When a slab model of the (110) surface of In (~15 Å thick, outermost In replaced by Sb) is calculated with GGA-PBE, the density of states within about 0.2 eV of the Fermi level is 0.577 states/eV per atom.

We ran GGA-PBEsol on AgSi₄ [Fmmm, no. 69] and found that its density of states at the Fermi level is 0.297 states/eV per atom.

When the (010) surface of CdSb [Pbca] (12.2 Å film) is calculated with vdW-DF-cx, the electron affinity is 4.1 eV.

Experimentally, LaRhSi3 (I4mm) has a = 4.269, c = 9.836 Å (BaNiSn3-type tetragonal, 300 K, powder X-ray diffraction). We ran r²SCAN on LaRhSi3 [I4mm] and found that its lattice constant a is 4.272 Å, its lattice constant c is 9.863 Å, its density is 6.016 g/cm³, its mean distance to the nearest neighbour is 2.538 Å and its shortest distance between two atoms is 2.384 Å.

We ran r²SCAN on N replacing O (N_O) (site 1 of 3) in ScLuAl₂O₆ [P3̄m1, no. 164] (1 of 18 replaced) and found that its substitution energy is 6.1 eV.

We ran PET-OMat-S (machine-learned potential) on Fe2PtNi [Pmmm] and found that its bulk modulus is 177 GPa.

We ran GGA-PBEsol on neutral Ga on the Sb site (Ga_Sb) in InGaAsSb [P3m1, no. 156] (36-atom simulation cell) and found that its mean outward shift of the defect site's first shell of neighbours is -0.152 Å and its largest shift of a host atom is 0.185 Å.

When Al₄AsP₃ [Pm, no. 6] is calculated with PET-OMAD-S (machine-learned potential), the shear modulus (Hill average) is 34.95 GPa, the Young's modulus (Hill average) is 90.03 GPa, the highest zone-centre vibration of the computed cell is 436.9 cm⁻¹, the energy of mixing from AlP and AlAs in the R-3m structure is 10.95 meV/atom, the Poisson's ratio (Hill average) is 0.288 and the Vickers hardness (empirical estimate) is 5.278 GPa.

We ran HSE06@PBE on Mg₂SSe [R3m, no. 160] and found that its computed band gap is 3.5 eV.

We ran r²SCAN on a neutral Ti vacancy defect (v_Ti) in ordered inverse spinel Zn₂TiO₄ (28-atom simulation cell) and found that its mean outward shift of the defect site's first shell of neighbours is 0.264 Å and its largest shift of a host atom is 0.407 Å.

We ran GGA-PBEsol on a (100)-oriented In₂NAs surface [Pmn2₁, no. 31] (slab thickness = 7.8 Å) and found that its electron affinity is 4.3 eV.

We ran r2SCAN+D3(BJ) on Mo₂S₃Te [P3m1, no. 156] and found that its lattice constant a is 3.254 Å and its lattice constant c is 12.74 Å.

When B replacing C (B_C) in SnSi₂CGe₂ [P3m1, no. 156] (1 of 4 replaced) is calculated with PET-OMAD-S (machine-learned potential), the substitution energy is -0.7 eV.

When a (110)-oriented Ni₂GeSi surface [Pmm2, no. 25] (slab thickness = 4.5 Å) is calculated with DFT-LDA, the work function is 4.9 eV.

As measured, Na3Bi (P63/mmc) has a band gap of 0.3 eV (film, 2 layers, 5 K, scanning tunnelling spectroscopy). We ran GGA-PBEsol on a (110)-oriented cubic Na₃Bi surface (slab thickness = 5.4 Å) (remark: doubtful: the gap is so narrow that the bands may be crossed or inverted) and found that its computed band gap is 0.1 eV.

When Nb (Im-3m) is measured, the mean surface energy is 2.1 J/m² (high temperature, printed temperature unit doubtful). When a (111)-oriented body-centered cubic Nb surface (slab thickness = 6.7 Å) is calculated with EAM (force field), the surface energy is 2.5 J/m².